Calculated properties

1. Co3NiAg2Sb8 [Cm, no. 8]: DFT (PBEsol) density of states within about 0.4 eV of the Fermi level 0.540 states/eV per atom, energy of mixing from Co2AgSb4 and Ni2AgSb4 in the R-3m structure 9.125 meV/atom
2. Ti3AuC [Pm-3m]: DFT (LDA) density of states within about 0.4 eV of the Fermi level 0.733 states/eV per atom
3. BaAg10Zn2 [P-1, no. 2], neutral H interstitial defect, periodic cell with 26 atoms: DFT (PBEsol) density of states within about 0.4 eV of the Fermi level 0.303 states/eV per atom
4. CaInGe [P63/mmc], neutral Ca-on-In antisite, 36-atom cell: DFT (PBEsol) density of states within about 0.4 eV of the Fermi level 0.198 states/eV per atom
5. TiPt2Ga [Pmmn], Ge substituting for Ga, 1 in 8: DFT (PBEsol) density of states within about 0.4 eV of the Fermi level 0.562 states/eV per atom
6. HfIrCu4 [F-43m, no. 216], Co replacing Ir, on 1 of 4 sublattice sites: DFT (r2SCAN) density of states within about 0.4 eV of the Fermi level 0.566 states/eV per atom, spin polarisation near the Fermi level -5.48 %, net spin moment of the cell 1.606 μB, largest spin moment on one atom 1.831 μB
7. BaAuZn2Ge [I4mm, no. 107], neutral vacancy on the Ba sublattice, periodic cell with 25 atoms: DFT (PBEsol) density of states within about 0.4 eV of the Fermi level 0.381 states/eV per atom
8. AlB2-type YB2, Nb replacing Y, on 1 of 18 sublattice sites: DFT (r2SCAN) density of states within about 0.4 eV of the Fermi level 0.283 states/eV per atom
9. Nb2CSb [R-3m, no. 166]: r2SCAN+SOC density of states within about 0.4 eV of the Fermi level 0.597 states/eV per atom
10. CdPd17Te12 [Amm2, no. 38]: MS-B86bl density of states within about 0.4 eV of the Fermi level 0.509 states/eV per atom
11. ScMnNi4 [F-43m, no. 216], Li replacing Ni, on 1 of 16 sublattice sites: DFT (r2SCAN) density of states within about 0.4 eV of the Fermi level 0.713 states/eV per atom, spin polarisation near the Fermi level -47.49 %, net spin moment of the cell 21.38 μB, largest spin moment on one atom 4.112 μB
12. V5Rh4Pd [P4/mmm, no. 123]: DFT (r2SCAN) density of states within about 0.4 eV of the Fermi level 1.009 states/eV per atom
13. CrIr3 [Pm-3m, no. 221], Nb replacing Ir, on 1 of 24 sublattice sites: DFT (PBEsol) density of states within about 0.4 eV of the Fermi level 0.801 states/eV per atom, spin polarisation near the Fermi level 30.85 %, net spin moment of the cell 9.326 μB, largest spin moment on one atom 1.619 μB
14. Sb3Te2 [R-3m, no. 166], neutral vacancy on the Te sublattice, periodic cell with 65 atoms: SOGGA density of states within about 0.4 eV of the Fermi level 0.489 states/eV per atom
15. Mg14InSn [P4/mmm], neutral Mg interstitial, 32-atom cell: HSEsol density of states within about 0.4 eV of the Fermi level 0.351 states/eV per atom
16. HfZr2VTe8 [P2/m]: vdW-DF-C09 density of states within about 0.4 eV of the Fermi level 0.463 states/eV per atom, spin polarisation near the Fermi level 44.73 %, largest spin moment on one atom 1.818 μB
17. Cu3Au-type Pt3Sn, Au replacing Sn, on 1 of 8 sublattice sites: WC density of states within about 0.4 eV of the Fermi level 0.512 states/eV per atom
18. Fe2O3 [R-3c, no. 167]: r2SCAN+rVV10 density of states within about 0.4 eV of the Fermi level 0.176 states/eV per atom, spin polarisation near the Fermi level -22.51 %, largest spin moment on one atom 4.071 μB [experiment: ordered moment 4.9 μB (α, for Fe)]
19. La3IrIn3Sn2 [P-62m]: OFR2 density of states within about 0.4 eV of the Fermi level 0.417 states/eV per atom
20. tetrataenite (NiFe), Ge replacing Ni, Ge doping level: 6.25%: DFT (r2SCAN) density of states within about 0.4 eV of the Fermi level 0.588 states/eV per atom, spin polarisation near the Fermi level -51.26 %, net spin moment of the cell 54.84 μB, largest spin moment on one atom 2.945 μB
21. L10 CoNi: DFT (r2SCAN) density of states within about 0.4 eV of the Fermi level 0.807 states/eV per atom, spin polarisation near the Fermi level -69.19 %, largest spin moment on one atom 1.970 μB [experiment: CoNi (alloy, Fm-3m): ordered moment 1.8 μB (for Co, neutron diffuse scattering)]
22. EuC2 [I4/mmm, no. 139]: MS1 density of states within about 0.4 eV of the Fermi level 1.754 states/eV per atom, spin polarisation near the Fermi level 93.32 %, largest spin moment on one atom 6.399 μB
23. Ca2Pd3AgSb4 [P-4m2, no. 115], neutral vacancy on the Ca sublattice, periodic cell with 30 atoms: DFT (LDA) density of states within about 0.4 eV of the Fermi level 0.456 states/eV per atom
24. Sc2CuAl [P4/mmm, no. 123]: DFT (LDA) density of states within about 0.4 eV of the Fermi level 0.736 states/eV per atom, shear modulus (Hill average) 48.96 GPa, Young's modulus (Hill average) 125.3 GPa, elastic constant C11 135.7 GPa, elastic constant C12 65.73 GPa, elastic constant C13 81.35 GPa
25. Y4AuGaO [P21/m], neutral Ga-on-Y antisite (next to 1 O), 28-atom cell: DFT (PBEsol) density of states within about 0.4 eV of the Fermi level 0.526 states/eV per atom
26. Zr2NbMo3N6 [P312, no. 149]: MS0 density of states within about 0.4 eV of the Fermi level 0.375 states/eV per atom
27. ScTeS [Cmcm, no. 63], I replacing Te, on 1 of 12 sublattice sites: DFT (r2SCAN) density of states within about 0.4 eV of the Fermi level 0.295 states/eV per atom
28. CaCu11Si [P-1, no. 2], neutral H interstitial defect, periodic cell with 26 atoms: DFT (PBEsol) density of states within about 0.4 eV of the Fermi level 0.317 states/eV per atom
29. WVS3Te [P3m1, no. 156], P replacing S (site 5 of 6), on 1 of 18 sublattice sites: DFT (r2SCAN) density of states within about 0.4 eV of the Fermi level 0.253 states/eV per atom, spin polarisation near the Fermi level -14.67 %, net spin moment of the cell 2.862 μB, largest spin moment on one atom 0.919 μB
30. Nb3Mo3Al2C4 [P3m1, no. 156], neutral vacancy on the Al sublattice (next to 6 Al and 6 Mo), periodic cell with 48 atoms: DFT (r2SCAN) density of states within about 0.4 eV of the Fermi level 0.444 states/eV per atom
31. Ir4Cu [I4/m, no. 87], Ag replacing Cu, on 1 of 8 sublattice sites: DFT (r2SCAN) density of states within about 0.4 eV of the Fermi level 0.890 states/eV per atom
32. Ti4Ir7Ge6 [Im-3m, no. 229], neutral Ge antisite on the Ir site (6-fold site), periodic cell with 34 atoms: DFT (LDA) density of states within about 0.4 eV of the Fermi level 0.799 states/eV per atom